Computed values

We ran TM on a niobium dopant on a lanthanum site (NbLa) in rhombohedral lanthanum aluminate (R-3c) (1 in 8) and found that its net spin magnetic moment per cell is 2 Bohr magnetons and its largest atomic spin magnetic moment is 1.446 Bohr magnetons.
We ran DFT (r2SCAN) on a neutral Hg-on-Cd antisite (next to 2 Se and 2 Te) in Cd2HgSe2Te (Cm) (36-atom cell) and found that its theoretical widest band gap in the vicinity of the Fermi level is 0.270 eV and its theoretical energy of the lowest unoccupied state relative to the highest occupied state is 0.270 eV.
We ran hybrid DFT (HSE06) on the (100) surface of orthorhombic WPd3 (Pmmn) (4.5 Å film) and found that its vacuum work function is 5.0 eV.
When the (001) surface of Sc2NiCu6 (C2/m) (11.2 Å film) is calculated with r2SCAN+rVV10, the DOS near EF (about ±0.2 eV) is 0.550 states/eV per atom.
When the (110) surface of La2Sb (Pnma) (8.1 Å film) is calculated with r2SCAN+D4+SOC (remark: doubtful: it includes the strain energy of another functional's geometry), the surface energy σ is 0.9 J m-2.
We ran DFT-PBEsol on a neutral lanthanum vacancy (VLa) (next to 3 P and 3 S) in trigonal La3P2S (P-3m1) (54-atom cell) (remark: doubtful) and found that its DOS near EF (about ±0.4 eV) is 0.240 states/eV per atom.
When the (010) surface of orthorhombic NaLiTe (Pnma) (11.4 Å film) is calculated with rSCAN (remark: doubtful: it includes the strain energy of another functional's geometry), the surface energy σ is 0.4 J m-2.
We ran DFT (r2SCAN) on a palladium dopant on a rhodium site (Pd(Rh)) in cubic V6RhPt (Pm-3) (1 in 4) and found that its DOS near EF (about ±0.4 eV) is 1.091 states/eV per atom.
When the (110) surface of orthorhombic Ca2Au3Al4Si2 (Cmmm) (8.1 Å film) is calculated with DFT-PBEsol, the surface energy σ is 1.2 J m-2.
We ran r2SCAN+rVV10 on a neutral P interstitial in Ni12P5 (P-1) (34-atom cell) and found that its DOS near EF (about ±0.4 eV) is 0.511 states/eV per atom.
When the (001) surface of tetragonal lithium oxide (P4_2/mnm) (4.6 Å film) is calculated with DFT-PBEsol, the theoretical band gap is 2.6 eV. Measurements on bulk Li2O (Fm-3m) find a band gap of 8.0 eV.
We ran DFT-PBEsol on the (10-10) surface of Hf6PdGa2 (P-62m) (6.7 Å film) and found that its vacuum work function is 4.2 eV.